Crystal, Space group, System, Method, Remark, Result, experimental value
TaW3, "P2/m, No. 10", -, DFT (PBEsol), -, minimum optical phonon frequency ω_min at the Γ point (imaginary modes negative) 147.5 cm⁻¹; λ_e-ph 0.172; conduction-electron mean free path at 300 K 27.11 nm, -
B3 ZnO, -, -, rigid-ion Morse (force field), -, atomic volume 11.7 Å³ per atom, ZnO (P63mc): volume = 11.80 Å³/atom (diffraction)
LaPdGaSn, "R3m, No. 160", -, PET-OMAD-S (machine-learned potential), without LO-TO splitting, highest Γ-point phonon frequency 187 cm⁻¹, -
ordered Al0.25In0.25Ga0.5P0.75As0.25, "Cm, No. 8", -, QSGW, -, calculated bandgap energy 2.19 eV, -
ordered Rb0.5K0.5HCl2, "I422, No. 97", -, r2SCAN-L, doubtful, hole effective mass (harmonic mean over directions) 1.548 m_e, -
Pb3SnS4, R-3m, at 2 GPa, DFT (PBEsol), -, atomic volume 24.4 Å³ per atom, -
ScRh3B2, "P6/mmm, No. 191", -, r2SCAN meta-GGA, -, atomic volume 12.6 Å³ per atom, -
Sr2CaS3, "P-3m1, No. 164", -, r2SCAN+D4, -, atomic volume 25.8 Å³ per atom, -